{"compound": "GaMnInF6", "space_group": "P312", "system": "(11-20)-oriented surface, 10.9 Å film", "method": "HISS", "computed band gap [eV]": 5.13}
{"compound": "ordered CdSe0.6Te0.4", "space_group": "I-4m2", "system": "(100)-oriented surface, 4.4 Å film", "method": "HISS", "computed band gap [eV]": 2.83, "observed": "CdSe0.6Te0.4 (hexagonal, P63mc): band gap = 1.55 eV (film, optical absorption)"}
{"compound": "SnCaSr", "space_group": "F-43m", "method": "WC", "computed band gap [eV]": 0.58}
{"compound": "InSnO2", "space_group": "C2/m", "method": "HSE06", "computed band gap [eV]": 0.00}